DFT results

PBE+D4 predicts that Si2P2O (Cmc21) has a volume per atom of 17.4 Å3/atom.

PBE+U predicts that Pb2CoAs2O8 (C2/m) has a volume per atom of 16.7 Å3/atom.

PET-OMat-S (machine-learned potential) gives AlInB2Sb4 (P-4m2) (-1% biaxial strain in the (110) plane) a volume per atom of 25.0 Å3/atom.

rigid-ion Morse (force field) gives hexagonal barium metatitanate (+1% uniaxial strain along [1-100]) a volume per atom of 13.4 Å3/atom. In the lab, unstrained BaTiO3 (P63/mmc) shows a volume of 13.21 Å³/atom (296 K, diffraction).

MACE-MPA-0 (machine-learned potential) predicts that CoNiSi2Bi2 (R3m, #160) has a volume per atom of 18.6 Å3/atom.

DFT-LDA predicts that Ba2ZrTiO6 (Fm-3m, #225) (+2% uniaxial strain along [001]) has a volume per atom of 13.4 Å3/atom.

MACE-MPA-0 (machine-learned potential) gives Lu2CdS4 (Fd-3m) a volume per atom of 24.7 Å3/atom. In the lab, it shows a volume of 23.41 Å³/atom (diffraction).

SCAN gives SnTe2 (Fd-3m) a volume per atom of 33.2 Å3/atom.

GGA-PBE predicts that diamond-cubic germanium (Fd-3m, #227) has a volume per atom of 24.0 Å3/atom. In experiments on Ge (Fd-3m), the volume is 22.63 Å³/atom (diffraction).

PET-OMAD-S (machine-learned potential) predicts that Zr3Si3N8 (P-6, #174) has a volume per atom of 13.5 Å3/atom.

MACE-MPA-0 (machine-learned potential) gives InNbC2 (P3m1, #156) (P3m1 order with 25% unlike pairs) a volume per atom of 15.4 Å3/atom.

GGA-PBE predicts that Y2ZnO4 (R3m, #160) (-3% biaxial strain in the (11-20) plane) has a volume per atom of 14.3 Å3/atom.

PET-MAD-S 1.6 (machine-learned potential) predicts that LiSr2InSb2 (Pmn21, #31) has a volume per atom of 30.9 Å3/atom.

vdW-DF-C09 predicts that Cs2HgSe (Fm-3m, #225) has a volume per atom of 36.0 Å3/atom.

PET-OMat-S (machine-learned potential) predicts that stishovite (silicon(IV) oxide) (P42/mnm, #136) (at 4 GPa) has a volume per atom of 7.9 Å3/atom. When SiO2 (P42/mnm) at ambient pressure is measured, the volume is 7.75 Å³/atom (diffraction).

GGA-PBEsol gives Si3Ge5 (P-43m, #215) a volume per atom of 21.8 Å3/atom.

GGA-PBE predicts that Sn3Ge2SiN8 (Pm, #6) (-0.75% uniaxial strain along [100]) has a volume per atom of 14.2 Å3/atom.

r²SCAN predicts that W3Ge2Si4 (Cm, #8) (+1.5% biaxial strain in the (001) plane) has a volume per atom of 14.3 Å3/atom.

PET-OMat-S+D3(BJ) (machine-learned potential) predicts that rhombohedral dibismuth triselenide (R-3m, #166) (+3% biaxial strain in the (0001) plane) has a volume per atom of 29.0 Å3/atom. Measurements on unstrained Bi2Se3 (R-3m) find a volume of 28.38 Å³/atom (diffraction).

PET-OMat-S (machine-learned potential) gives Cd4S3Se (Pm, #6) a volume per atom of 27.1 Å3/atom.

GGA-PBEsol gives Ga4Sn3Si (I-42m, #121) a volume per atom of 21.1 Å3/atom.

GGA-PBE gives Mg2ZnN2 (I4/mmm, #139) a volume per atom of 12.2 Å3/atom.

PET-OMat-S (machine-learned potential) gives NiAs-type titanium monosulphide a volume per atom of 14.8 Å3/atom. As measured, it has a volume of 15.18 Å³/atom (diffraction).

CHGNet 0.3.0 (machine-learned potential) gives LaRu2P2 (I4/mmm) (+2.4% biaxial strain in the (110) plane) a volume per atom of 18.2 Å3/atom.